## monoclinic CdCaI4 (P2/m), 2D form, 4 layers thick
HSEsol results
electron affinity: 3.90 eV

## YPtSb (F-43m), (110) surface, 4.6 Å film
r2SCAN+rVV10 results
theoretical lowest direct bandgap: 0.184 eV
experiment: bulk YPtSb (F-43m): band gap 0.16 eV (high-temperature resistivity)

## monoclinic Al3Cu2Ni (P2/m), neutral Ni vacancy defect, simulation box of 24 atoms
PBE results
mean radial shift ⟨Δr⟩ of the defect's first neighbours (negative if inward): -0.038 Å
largest displacement magnitude among host-lattice atoms: 0.061 Å

## orthorhombic AgMgN (010) surface (Pnma), 7.1 Å thick
PBEsol results
E_vac − E_F: 4.32 eV

## Sr2TiSnO6 (I4/m)
PBE results
volume: 13.0 Å³/atom

## AuCuSn2 (Pnnm), (010) surface, 10.8 Å film
WC results
average DOS within approximately ±0.2 eV of the Fermi level: 0.421 states/eV per atom

## monoclinic Ag2As2S3Te3 (Cm)
PBE results
average DOS within approximately ±0.4 eV of the Fermi level: 0.306 states/eV per atom

## orthorhombic Ga2InP3 (010) surface (Imm2), 5.9 Å thick
HSE06@PBE results
ionisation energy: 5.76 eV